According to HSE06, Dy2SrO4 (space group Pnma) (remark: 4f levels left out) has a theoretical least direct gap of 5.23 eV.
In the lab, Cu3VSe4 (P-43m) shows a thermal conductivity of 4.27 W/(m K) (295 K, laser flash). At the Boltzmann equation in r2SCAN+rVV10 level, sulvanite-type copper vanadium selenide shows a share of the lattice thermal conductivity that is tunnelling between modes at 300 K by the Boltzmann equation in r2SCAN of 0.89 %, a ratio of the best direction's lattice thermal conductivity to the worst's at 300 K by the Boltzmann equation in r2SCAN of 1.00, a lattice thermal conductivity in its worst direction at 300 K by the Boltzmann equation in r2SCAN of 7.80 W/(m K), a mean width of the phonons, as a share of their frequency, at 300 K by the Boltzmann equation in r2SCAN of 1.25 % and a mean lattice thermal conductivity at 300 K by the Boltzmann equation in r2SCAN of 7.80 W/(m K).
According to r2SCAN, from the Fermi surface, Re2Zr4N (space group Fd-3m) has a mean plasma frequency of 2.25 eV.
At the r2SCAN+U level, tetragonal spinel cobalt manganite shows a bulk modulus of 155 GPa.
According to r2SCAN, lithium zinc orthophosphate (LiZnPO4) (space group Pna2_1) has a lattice thermal conductivity in its best direction at 300 K by the Boltzmann equation in r2SCAN of 8.27 W/(m K).
At the HSE06 level, Sr2Ti3O8 (space group Cmmm) shows a volume of 11.6 Å³ per atom.
When AgGaTe2 (I-42d) is measured, the volume is 29.51 Å³/atom (diffraction). According to r2SCAN+rVV10, silver gallium ditelluride (AgGaTe2) (space group Ibam) has a volume of 28.3 Å³ per atom.
According to r2SCAN, GaZr3O (space group Cmcm) has a volume of 16.9 Å³ per atom.
At the AMSET (on r2SCAN's bands) level, InYBa2Te5 (space group Cmc2_1) shows a mobility of electrons in the photodiode of 66.2 cm²/(V s) and a mobility of holes in the photodiode of 21.3 cm²/(V s).
According to r2SCAN+rVV10, the SbSe2(311) surface (space group C2/m) has a surface energy of 0.35 J/m².
According to r2SCAN, BeCu2SiTe4 (space group I-42m) has an electronic permittivity by r2SCAN of 10.72.
According to r2SCAN, titanyl fluoride (TiOF2) (space group P4/mmm) has a net moment of 0.00 μB per atom.
In the lab, GaAs (F-43m) shows a density of 5.317 g/cm³ (zinc-blende, X-ray density from lattice constant) and a cohesive energy of 151.7 kcal/mol (sphalerite, heat of atomization from formation and evaporation heats). According to r2SCAN, zinc-blende GaAs (space group F-43m) has a density of 5.27 g/cm³, an energy above competing phases of -451 meV/atom and a cohesive energy of 3.30 eV/atom.
At the r2SCAN+U level, Cr2Ca3O7 (space group Cmc2_1) shows a theoretical Kane energy of the transition across the least direct gap of 0.00 eV, a theoretical height of the onset of absorption above the band gap of 0.23 eV, a birefringence at 589 nm of 0.681 and a refractive index at 589 nm of 2.94.
According to r2SCAN, c-boron nitride has a lattice thermal conductivity in its best direction at 300 K by the Boltzmann equation in r2SCAN of 849.88 W/(m K).
According to ensemble Monte Carlo (on r2SCAN's valleys corrected by HSE06), HfCu2Ca2S5 (space group C2/m) (remark: still rising where the simulation ends) has a maximum drift velocity of electrons of 1.20 10⁷ cm/s.
At the r2SCAN+rVV10 level, NbI2Br2 (space group Immm) shows a lattice thermal conductivity along a at 300 K by the Boltzmann equation in r2SCAN of 2.74 W/(m K), a lattice thermal conductivity along b at 300 K by the Boltzmann equation in r2SCAN of 0.65 W/(m K), a lattice thermal conductivity along c at 300 K by the Boltzmann equation in r2SCAN of 0.49 W/(m K), a free path beyond which half of the heat is carried at 300 K by the Boltzmann equation in r2SCAN of 12.8 nm, a mean lattice thermal conductivity with one isotope of each element at 300 K by the Boltzmann equation in r2SCAN of 1.30 W/(m K) and a share of the heat-carrying phonons' scattering that is by four-phonon collisions at 300 K by the Boltzmann equation in r2SCAN of 21.1 %.
According to r2SCAN+rVV10, from the optical spectrum, Ti2Sn3 (space group Cmce) has a plasma energy of the free electrons of 2.24 eV.
According to r2SCAN, with independent particles, Ag6LiF12 (space group R-3) has a film's extinction coefficient k at 248 nm of 0.46 and a film's refractive index n at 248 nm of 1.31.
At the Meep, on r2SCAN+rVV10 level, Bi2MgLa (space group P4/nmm) shows a wire-grid extinction ratio at 248 nm of 24.0 dB and a wire-grid transmittance at 248 nm of 51 %.
At the r2SCAN level, a (110) slab of yttrium(III) fluoride (YF3) (space group Pm-3m) shows a surface energy of 0.80 J/m².
At the r2SCAN level, alpha-ThSi2-type lanthanum digermanide shows an energy of formation of -0.75 eV per atom.
According to anisotropic Eliashberg theory in r2SCAN, Rh3LaP (space group I4mm) has a superconducting temperature by anisotropic Eliashberg theory in r2SCAN, with any correction for spin-orbit coupling of 0.2 K.
At the perturbation theory (r2SCAN) level, Sr3Ge2P4 (space group P2_1/c) shows an electronic permittivity, as AMSET was given it of 8.7.